crystal  space group  system  observed  theory  average volume per atom [Å3/atom]
CaNb2O6  Pbcn  -  volume 12.41 Å³/atom (diffraction)  MACE-MPA-0 (machine-learned potential)  13
C6H4N2O  P21/c  at 1 GPa  C6H4N2O (P21/c) at ambient pressure: volume 10.66 Å³/atom (295 K, diffraction)  r²SCAN+D3(BJ)  10
SnC2N2Se2  P-1  at 3 GPa  -  rev-vdW-DF2  18
CdZnSSe  R3m  -  -  Stillinger-Weber (force field)  24